At the r2SCAN+SOC level, a (010)-oriented monoclinic LuO$_{2}$ surface [C2/m] (3.6 Å thick film) shows an electron affinity of 1.96 eV. At the BEEF-vdW level, delafossite AgAlO2 [R-3m] shows a cell volume per atom of 11.5 Å3/atom. In the lab, AgAlO2 (P63/mmc) shows a volume of 11.09 Å³/atom (diffraction). According to DFT-HSE06, a (10$\bar{1}$0)-oriented rhombohedral Ni$_{3}$Pd surface [R$\bar{3}$m] (3.7 Å thick film) has a calculated bandgap of 0.00 eV. At the DFT-HSE06 level, the (111) surface of Rh3Sn [Pm-3m] (6.8 Å film) shows a calculated bandgap of 0.00 eV. According to DFT-HSE06, the (010) surface of Ag2HgSiS3Te [Cm] (11.9 Å film) has a calculated min. direct gap of 1.969 eV. According to TASK, Mg substituting for Nb (MgNb) in GaNb$_{2}$C MAX phase [P6$_{3}$/mmc] (1 out of 16) has an electronic DOS in a window of about ±0.4 eV centered on the Fermi energy of 0.342 states/eV per atom. According to DFT-HSE06, Ba3W2O9 [R-3c] has a lattice parameter along the a axis of 10.16 Å and a unit cell dimension c of 14.09 Å. In experiments on it, a = 10.13, c = 13.96 Å (diffraction). According to DFT-r2SCAN, a neutral Sn-on-Cl antisite in SnClI [Pnma] (24-atom cell) (remark: doubtful) has a total magnetization of the cell of 0.333 Bohr magnetons and a maximum spin magnetic moment on a single atom of 0.092 Bohr magnetons.